## Mo2RhPt (space group Pmm2), +1.6% biaxial strain in the (100) plane, other dimensions held
RPBE results
near-Fermi-level density of states (DOS, window half-width ≈ 0.2 eV): 0.922 states/eV per atom

## TaRe₂S₅Se, isolated sheet, +2.4% in-plane uniaxial strain perpendicular to the shortest lattice vector, other dimensions fixed
DFT-PBE results
remark: doubtful: the average over energy may be far from the value at the Fermi level itself, and can even change the other way
near-Fermi-level density of states (DOS, window half-width ≈ 0.2 eV): 0.367 states/eV per atom

## hexagonal InGaO3 (space group P63/mmc), +2% biaxial strain in the (0001) plane, other dimensions held
mBJ results
hole conductivity effective mass (directional harmonic mean): 1.899 mₑ

## NbVO₄ (space group Cmmm), +1.5% uniaxial strain parallel to [001]
revTPSS results
magnetic moment: 0.33 Bohr magnetons per atom

## Ge3C (space group P3m1)
MS2 results
near-Fermi-level density of states (DOS, window half-width ≈ 0.2 eV): 0.116 states/eV per atom

## 2H-SiGe
DFT-PBEsol results
minimum optical phonon frequency ω_min at the Γ point (imaginary modes negative): 69.17 cm-1

## IrPtSi2 (space group P21/m), +0.5% biaxial strain in the (010) plane
DFT-PBEsol results
mean atomic volume: 14.6 Å³/atom

## β-LiAl (space group Fd-3m), +2% biaxial strain in the (111) plane
DFT-PBE results
remark: without LO-TO splitting
maximum zone-center phonon frequency (no LO-TO splitting): 385 cm-1

## rock-salt CaO (space group Fm-3m), at 0.5 GPa
SevenNet-0 (machine-learned potential) results
mean atomic volume: 14.1 Å³/atom
expt.: CaO (Fm-3m) at ambient pressure: volume = 13.95 Å³/atom (298 K, diffraction)

## TaNbC₂ (space group R3̄m)
r2SCAN+rVV10 results
remark: doubtful: it includes the strain energy of another functional's geometry
formation energy from the elements: -0.72 eV atom⁻¹

## Mn₂Tl₂O₅ (space group Cmc2₁)
PBE+U results
magnetic moment: 0.00 Bohr magnetons per atom

## Mg₂Pd (space group P6₂22)
EAM (force field) results
remark: doubtful: it relaxed to a cell whose proportions differ from the given one's by over 8%
arithmetic mean of the Voigt and Reuss shear moduli: 11.97 GPa
isotropic Young's modulus in the Voigt–Reuss–Hill (VRH) scheme: 33.69 GPa
C11: 90.67 GPa
C12: 48.87 GPa
C13: 45.70 GPa
C33: 80.93 GPa

## TiSi (space group Cmmm), under biaxial strain of +1.5% in the (001) plane
DFT-r2SCAN results
minimum optical phonon frequency ω_min at the Γ point (imaginary modes negative): 141.6 cm-1

## InGaAlN3 (space group P3m1)
DFT-PBE results
lattice parameter a: 3.294 angstrom
lattice parameter c: 8.146 angstrom
density ρ: 5.502 g/cm^3
mean nearest-neighbor separation: 1.958 angstrom

## Ga5P2As2Sb (space group R3m), -0.8% biaxial strain in the (10-10) plane
DFT-PBE results
mean atomic volume: 23.5 Å³/atom

## fluorite-type NiSi₂
LAK results
remark: without LO-TO splitting
maximum zone-center phonon frequency (no LO-TO splitting): 341 cm-1

## Sn₂Si₃CGe₄ (space group R3m)
PET-MAD-S 1.6 (machine-learned potential) results
incompressibility: 72 GPa

## WC-type NbN (space group P6̄m2), under biaxial strain of -3.6% in the (101̄0) plane
PET-OMat-S (machine-learned potential) results
minimum optical phonon frequency ω_min at the Γ point (imaginary modes negative): 559.2 cm-1

## AlIn₂GaO₆ (space group R3)
DFT-PBE results
arithmetic mean of the Voigt and Reuss shear moduli: 76.18 GPa
isotropic Young's modulus in the Voigt–Reuss–Hill (VRH) scheme: 200.0 GPa
C11: 313.4 GPa
C12: 153.2 GPa
C13: 106.6 GPa

## BaSrSb₄O₁₂ (space group P2/m), under biaxial strain of -0.75% in the (001) plane
DFT-PBE results
mean atomic volume: 15.7 Å³/atom

## CdZnS₂ (space group P3m1)
DFT-PBEsol results
hole conductivity effective mass (directional harmonic mean): 0.403 mₑ

## Ag2SeBr6 (space group Fm-3m)
DFT-PBE results
formation energy from the elements: -0.07 eV atom⁻¹

## CuSn₂ (space group I4/mmm)
PBE+D3(BJ) results
near-Fermi-level density of states (DOS, window half-width ≈ 0.2 eV): 0.386 states/eV per atom
average band velocity magnitude at EF: 10.17 10⁵ m/s

## CsSnClI₂ (space group Pmmm), ε = -1.5% along [010], all other strain components zero
DFT-PBE results
hole conductivity effective mass (directional harmonic mean): 0.368 mₑ

## LaScO₃ (space group P3m1)
DFT (LDA) results
remark: without LO-TO splitting
maximum zone-center phonon frequency (no LO-TO splitting): 600 cm-1

## TiCrN2 (space group P-3m1), +0.5% biaxial strain in the (0001) plane
DFT-PBEsol results
lattice parameter a: 2.970 angstrom
lattice parameter c: 14.05 angstrom
density ρ: 5.937 g/cm^3
mean nearest-neighbor separation: 2.063 angstrom
shortest Ti–neighbor distance in the first coordination shell: 2.086 angstrom
largest Ti–ligand distance in the first coordination shell: 2.107 angstrom

## ScAlN₂ (space group P3m1), at 12 GPa
DFT-PBE results
ε(0): 11.2

## InAlSb2 (space group P3m1), +2% uniaxial strain along [11-20]
PBEsol+D3(BJ) results
calculated direct gap Eg,dir: 0.213 eV

## VTaO₄ (space group I4₁md)
BLYP results
magnetic moment: 0.33 Bohr magnetons per atom

## TiC₂O₆ (space group C222)
optB88-vdW results
remark: without LO-TO splitting
maximum zone-center phonon frequency (no LO-TO splitting): 1211 cm-1

## Pt₈GeSi₇ (space group Pm)
DFT-PBEsol results
formation energy from the elements: -0.71 eV atom⁻¹

## α-AlF₃
LDA (VWN) results
calculated VBM–CBM gap: 7.53 eV
expt.: band gap = 11.0 eV (approximate value)